Calculated properties

Compound & Symmetry & Case & measured & Theory & Calculated direct band gap [eV] \\
\hline
beta-GaS & P6$_3$/mmc, hexagonal & uniaxial strain ε = -0.75% along [11$\bar{2}$0] & unstrained GaS (P63/mmc): smallest direct gap 3.05 eV & r2SCAN0 & 3.854 \\
Pt$_3$SeS$_5$ & R3, rhombohedral & - & - & M06-SX & 1.730 \\